When CaIrO3 (space group P6322, #182) (at 6 gigapascals) is calculated with r2SCAN+SOC, the cell volume per atom is 12.9 Å³ per atom. Experiment gives CaIrO3 (Cmcm) at ambient pressure a volume of 11.34 Å³/atom (298 K, diffraction). We ran rev-vdW-DF2 on TaPt4Se10 (space group C2/m, #12) and found that its cell volume per atom is 21.7 Å³ per atom. When Al4ZrGeS10 (space group Amm2, #38) ((100) plane strained biaxially by +1%) is calculated with DFT-r2SCAN, the cell volume per atom is 20.9 Å³ per atom. We ran rev-vdW-DF2 on Sn4Zn4Te3Se5 (space group Cmm2, #35) (Cmm2 site ordering, fraction of unlike pairs = 25%) and found that its near-Fermi-level density of states (DOS, window half-width ≈ 0.4 eV) is 0.134 states/eV per atom. We ran DFT-PBEsol on Sr3V2Se7 (space group I4/mmm, #139) and found that its magnetic moment is 0.19 μB/atom. We ran rev-vdW-DF2 on C11H8BrN3O (space group P-1, #2) (remark: doubtful) and found that its harmonic mean of the directional hole effective masses is 2.901 m₀. When PbSi5CGe5 (space group P3m1, #156) is calculated with DFT-PBEsol, the ΔHf is 0.31 eV/atom. When Sc6Ru4FeCo (space group P4/mmm, #123) (+3% uniaxial deformation along [100], cell otherwise fixed) is calculated with DFT-PBEsol (remark: doubtful), the strain energy is 9.551 meV per atom. We ran DFT-r2SCAN on Ga3P2As (space group Immm, #71) and found that its ΔHf is -0.03 eV/atom. We ran B1WC on Bi3SbSeTe5 (space group R3m, #160) ((0001) plane strained biaxially by +3%) and found that its calculated Eg (direct) is 0.695 eV. We ran DFT-r2SCAN on B1 ZnS (under biaxial strain of -2.4% in the (001) plane, other dimensions fixed) and found that its near-Fermi-level density of states (DOS, window half-width ≈ 0.2 eV) is 0.079 states/eV per atom, its strain energy is 14.58 meV per atom and its average in-plane normal stress (+ tensile, − compressive) is -6.332 GPa. We ran TM on CuNi (space group Pmma) and found that its calculated Eg is 0.00 eV. When Nb3Ru5Ir4 (space group Pmmm) is calculated with DFT-PBEsol, the bulk modulus is 319 GPa. When L10 NbIr (+2% uniaxial deformation along [001], cell otherwise fixed) is calculated with DFT-r2SCAN (remark: doubtful), the strain energy is 8.733 meV per atom. When VSi3C4 (space group R3m, #160) is calculated with DFT-r2SCAN, the magnetic moment is 0.12 μB/atom. When InCu7O4 (space group C2/m, #12) is calculated with AM05, the harmonic mean of the directional hole effective masses is 1.401 m₀.